First-principles data

HfAl4C4 in P-3m1 was studied in r²SCAN (remark: without LO-TO splitting), where its highest Γ-point phonon frequency equals 871 1/cm. Within r²SCAN, α-BiNbO4 (remark: without LO-TO splitting) is found to have a highest Γ-point phonon frequency of 882 1/cm. Experiment gives it a highest zone-centre phonon of 894 cm⁻¹ (powder, Raman scattering at room temperature). Within r²SCAN, Ca3Ge2P4 in No. 14 (remark: without LO-TO splitting) is found to have a highest Γ-point phonon frequency of 371 1/cm. H3O8VY3 in No. 11 was studied in r2SCAN+U (remark: without LO-TO splitting), where its highest Γ-point phonon frequency equals 3758 1/cm. Ba2YGaS5 in P-1 was studied in r2SCAN+rVV10 (remark: without LO-TO splitting), where its highest Γ-point phonon frequency equals 380 1/cm. In3Ru in No. 136 was studied in r²SCAN (remark: without LO-TO splitting), where its highest Γ-point phonon frequency equals 246 1/cm. Within r²SCAN, Al5Ba4 in No. 194 (remark: without LO-TO splitting) is found to have a highest Γ-point phonon frequency of 288 1/cm. BiSb3Te6 in No. 8 was studied in r2SCAN+rVV10 (remark: without LO-TO splitting), where its highest Γ-point phonon frequency equals 167 1/cm. MoO3-II was studied in r2SCAN+rVV10 (remark: without LO-TO splitting), where its highest Γ-point phonon frequency equals 1048 1/cm. As measured, MoO3 (orthorhombic alpha, Pnma) has a highest zone-centre phonon of 996 cm⁻¹ (300 K, micro-Raman). Within r2SCAN+rVV10, (NH4)2SrFe(CN)6·2H2O in C2/c (remark: without LO-TO splitting) is found to have a highest Γ-point phonon frequency of 3746 1/cm. Within r2SCAN+rVV10, S2Ta in No. 194 (remark: has imaginary modes; without LO-TO splitting) is found to have a highest Γ-point phonon frequency of 397 1/cm. Experimentally, it has a highest zone-centre phonon of 400 cm⁻¹ (2H, Raman spectroscopy). Within r²SCAN, CNAS (Al3Ca3NbO14Si2) (remark: without LO-TO splitting) is found to have a highest Γ-point phonon frequency of 999 1/cm.